Calculated properties

Ba3Sr3As2PBr3 (Cm) was studied in hybrid DFT (HSE06), where its calculated band gap equals 2.0 eV.
Within r2SCAN+rVV10, CdI2-type PtO2 is found to have a calculated band gap of 1.7 eV. Experiment gives PtO2 (P-3m1) a band gap of 1.3 eV (film, optical).
Sr4AsSbBr2 (#10) was studied in B1WC, where its volume equals 34 Å³ per atom.
Within PET-OMAD-S (machine-learned potential), InGa4AlN6 (#156) (remark: without LO-TO splitting) is found to have a highest zone-center phonon of 746 cm⁻¹.
Ti6LiZn2Sn3 (#12) was studied in DFT (PBEsol), where its mean distance from Zn to its 12 nearest neighbours equals 2.870 Å and its mean distance from Li to its 12 nearest neighbours equals 2.871 Å.
Within MACE-MPA-0 (machine-learned potential), Ag2ZnPbTe4 (#121) (remark: without LO-TO splitting) is found to have a highest zone-center phonon of 168 cm⁻¹.
Ag2Se (#164) was studied in SevenNet-0 (machine-learned potential), where its lowest optical phonon at the zone centre (negative if imaginary) equals 45.05 cm⁻¹.
Within r2SCAN+rVV10, Zr2HfNbSe8 (#12) is found to have a volume of 24 Å³ per atom.
Ge3SnO8 (#12) was studied in DFT (PBEsol), where its volume equals 10 Å³ per atom.
FePt2Sb (#139) (with the lattice vectors of FeRh2Sb) was studied in DFT (r2SCAN), where its magnetic moment equals 0.8 μB per atom.
V3Cu5 (#38) was studied in DFT (r2SCAN) (remark: doubtful), where its volume equals 13 Å³ per atom.
SrPdCl6 (#148) was studied in evGW0@PBEsol, where its calculated band gap equals 3.5 eV.
Li2PbF6 (#162) was studied in mBEEF (remark: doubtful), where its hole mass (harmonic mean over directions) equals 5.786 m_e.
V3N (#182) (with the lattice vectors of Co3N) was studied in OFR2, where its density of states within about 0.2 eV of the Fermi level equals 0.952 states/eV per atom.
Within PBE0, CuGaSe2 (#122) (with the lattice vectors of CuInSe2) is found to have a calculated band gap of 1.6 eV. In experiments on unstrained CuGaSe2 (chalcopyrite, I-42d), the band gap is 1.7 eV (298 K).
Zr5Sn (#65) was studied in hybrid DFT (HSE06), where its formation energy equals -0.2 eV per atom.
Within DFT (r2SCAN), Nb2Mo3Al (#166) (remark: doubtful) is found to have a Drude plasma energy (mean over directions) of 4.278 eV and a Drude plasma energy (along c) of 3.888 eV.
Within DFT (PBEsol), ScO2 (#2) is found to have a density of states within about 0.2 eV of the Fermi level of 0.312 states/eV per atom.
Within PET-OMat-S (machine-learned potential), SnSi6C (#6) (biaxial ε∥ = -2.25%, (100) plane) (remark: without LO-TO splitting) is found to have a highest zone-center phonon of 729 cm⁻¹.
Within DFT (PBEsol), HfNb3C4 (#65) (remark: without LO-TO splitting) is found to have a highest zone-center phonon of 695 cm⁻¹.
Within DFT (r2SCAN), ZnAlAsSe (#160) is found to have a formation energy of -0.7 eV per atom.
CuPt-ordered Ga2PAs (biaxial ε∥ = +0.5%, (0001) plane) was studied in MS0, where its energy relative to the unstrained cell equals 0.637 meV/atom and its mean in-plane stress, positive in tension equals 0.933 GPa.
Hf3NbBi2P2 (P3m1) was studied in PET-OMAD-S (machine-learned potential), where its volume equals 20 Å³ per atom.
Within DFT (PBEsol), Au3Pd2In (#187) is found to have a lowest optical phonon at the zone centre (negative if imaginary) of 38.13 cm⁻¹, a resistivity from phonons at 300 K (in the basal plane) of 6.091 μΩ cm, a resistivity from phonons at 300 K (along c) of 7.997 μΩ cm, an electron-phonon coupling constant λ of 0.238 and an electrons' mean free path at 300 K of 18.11 nm.